First-principles data

| Compound | Space group | Case | Theory | Remark | Result | observed |
|---|---|---|---|---|---|---|
| monoclinic GeSi<sub>5</sub> | Cc | B<sub>Si</sub> (site 3 of 5), 1 in 60 | DFT (LDA) | - | computed widest band gap in the vicinity of the Fermi level 0.511 eV; computed highest occupied to lowest unoccupied eigenvalue gap 0.000 eV | - |
| antifluorite dimagnesium germanide | - | Bi<sub>Mg</sub>, 1 in 32 | r²SCAN+D3(BJ) | - | computed widest band gap in the vicinity of the Fermi level 0.376 eV; computed highest occupied to lowest unoccupied eigenvalue gap 0.000 eV | undoped Mg2Ge (Fm-3m): band gap = 0.74 eV (extrapolated to 0 K) |
| βII-lithium iron orthosilicate | - | - | hybrid DFT (HSE06) | doubtful | computed widest band gap in the vicinity of the Fermi level 3.639 eV | - |
| orthorhombic BaCaZnSe<sub>3</sub> | Cmcm | Na<sub>Ca</sub>, 1 in 6 | DFT (PBEsol) | - | computed widest band gap in the vicinity of the Fermi level 1.787 eV; computed highest occupied to lowest unoccupied eigenvalue gap 0.000 eV | - |
| monoclinic PbCd<sub>3</sub>S<sub>4</sub> | Pm | v<sub>Pb</sub><sup>0</sup>, 32-atom cell | DFT (r2SCAN) | - | computed widest band gap in the vicinity of the Fermi level 1.429 eV; computed highest occupied to lowest unoccupied eigenvalue gap 1.429 eV | - |
| trigonal MgCdZnSe<sub>3</sub> | P3m1 | - | r²SCAN0 | - | computed widest band gap in the vicinity of the Fermi level 3.016 eV; computed highest occupied to lowest unoccupied eigenvalue gap 3.016 eV | - |
| M'-YTaO4 | P2/c | Ru substituting for Ta, 1 in 4 | DFT (r2SCAN) | - | computed widest band gap in the vicinity of the Fermi level 1.229 eV; computed highest occupied to lowest unoccupied eigenvalue gap 1.229 eV | YTaO4 (P2/c): optical gap = 5.1 eV (at an unstated temperature, from absorption and luminescence, on a powder) |
| triclinic copper(II) titanate (CuTiO<sub>3</sub>) | P-1 | F<sub>O</sub> (site 3 of 3), 1 in 18 | hybrid DFT (HSE06) | doubtful | computed widest band gap in the vicinity of the Fermi level 0.688 eV | - |
| rhombohedral SnSb<sub>2</sub>Te<sub>4</sub> | R-3m | Ir<sub>Sb</sub>, 1 in 8 | revPBE0 | - | computed widest band gap in the vicinity of the Fermi level 1.022 eV; computed highest occupied to lowest unoccupied eigenvalue gap 1.022 eV | - |
| MgZn2O3 | Amm2 | - | hybrid DFT (HSE06) | - | computed widest band gap in the vicinity of the Fermi level 2.930 eV; computed highest occupied to lowest unoccupied eigenvalue gap 2.930 eV | MgZn2O3 (alloy, P63mc): band gap = 3.99 eV (film, optical transmission) |
| orthorhombic TlCuHfSe<sub>3</sub> | Cmcm | Cd<sub>Tl</sub>, 25% Cd | hybrid DFT (HSE06) | doubtful | computed widest band gap in the vicinity of the Fermi level 0.338 eV | - |
| scandium orthoaluminate perovskite | Pnma | Ta<sub>Al</sub>, 25% Ta | hybrid DFT (HSE06) | - | computed widest band gap in the vicinity of the Fermi level 4.026 eV; computed highest occupied to lowest unoccupied eigenvalue gap 1.301 eV | - |
| double perovskite LiLa<sub>2</sub>RuO<sub>6</sub> | - | H<sub>i</sub><sup>0</sup>, 40-atom cell | hybrid DFT (HSE06) | not the ground state; doubtful | computed widest band gap in the vicinity of the Fermi level 1.132 eV | - |
| tetragonal MgZn<sub>2</sub>S<sub>3</sub> | I-4m2 | As<sub>S</sub> (next to 4 Zn), 3.7% As | revPBE0 | - | computed widest band gap in the vicinity of the Fermi level 1.963 eV; computed highest occupied to lowest unoccupied eigenvalue gap 1.380 eV; total spin moment m<sub>s</sub> of the cell 1 μB; maximum site-projected spin moment 0.312 μB | - |
| monoclinic ordered GaP<sub>0.4</sub>As<sub>0.4</sub>Sb<sub>0.2</sub> | C2 | Si<sub>Ga</sub> (next to 2 As and 2 P), 1 in 15 | PBEsol+D3 | - | computed widest band gap in the vicinity of the Fermi level 0.729 eV; computed highest occupied to lowest unoccupied eigenvalue gap 0.000 eV | - |
| orthorhombic lutetium vanadate (LuVO<sub>4</sub>) | Cmcm | - | hybrid DFT (HSE06) | - | computed widest band gap in the vicinity of the Fermi level 4.864 eV; computed highest occupied to lowest unoccupied eigenvalue gap 4.864 eV | LuVO4 (I41/amd): band gap = 3.79 eV (normal-incidence reflectance maximum) |
| monoclinic K<sub>2</sub>YSbTe<sub>4</sub> | P2/m | - | TM | - | computed widest band gap in the vicinity of the Fermi level 1.303 eV; computed highest occupied to lowest unoccupied eigenvalue gap 1.303 eV | - |
| triclinic LiH<sub>3</sub>Se<sub>2</sub>O<sub>6</sub> | P1 | - | DD-r²SCANH | - | computed widest band gap in the vicinity of the Fermi level 7.880 eV; computed highest occupied to lowest unoccupied eigenvalue gap 7.880 eV | LiH3Se2O6 (Pc): optical gap = 4.9 eV (single crystal, 293 K, optical absorption edge) |
| Ga2Al2AsSb3 | Pm | Pb substituting for Ga (site 4 of 4), 1 in 8 | hybrid DFT (HSE06) | - | computed widest band gap in the vicinity of the Fermi level 0.263 eV; computed highest occupied to lowest unoccupied eigenvalue gap 0.000 eV | - |
| tetragonal LiAgSO<sub>4</sub> | I-4 | Au<sub>Ag</sub>, 1 in 5 | hybrid DFT (HSE06) | - | computed widest band gap in the vicinity of the Fermi level 4.397 eV; computed highest occupied to lowest unoccupied eigenvalue gap 4.397 eV | - |
| Ca3BSbO3 | P63/mmc | - | hybrid DFT (HSE06) | - | computed widest band gap in the vicinity of the Fermi level 2.888 eV; computed highest occupied to lowest unoccupied eigenvalue gap 2.888 eV | - |
| wolframite-type scandium orthoniobate | P2/c | Ga<sub>Sc</sub>, 1 in 4 | hybrid DFT (HSE06) | - | computed widest band gap in the vicinity of the Fermi level 5.065 eV; computed highest occupied to lowest unoccupied eigenvalue gap 5.065 eV | undoped ScNbO4 (monoclinic wolframite-type, P2/c): band gap = 4.8 eV (powder, UV-vis diffuse reflectance) |
| ordered BiOCl<sub>0.5</sub>Br<sub>0.5</sub> | - | v<sub>Br</sub><sup>0</sup> in a sheet, under -2% of biaxial strain in its plane, 24-atom cell | hybrid DFT (HSE06) | - | computed widest band gap in the vicinity of the Fermi level 3.144 eV; computed highest occupied to lowest unoccupied eigenvalue gap 0.000 eV | - |
| rhombohedral ordered Zr<sub>0.5</sub>Ti<sub>0.5</sub>PtSi | R3m | v<sub>Si</sub><sup>0</sup> (10-fold site), 24-atom cell | hybrid DFT (HSE06) | - | computed widest band gap in the vicinity of the Fermi level 0.514 eV; computed highest occupied to lowest unoccupied eigenvalue gap 0.000 eV | - |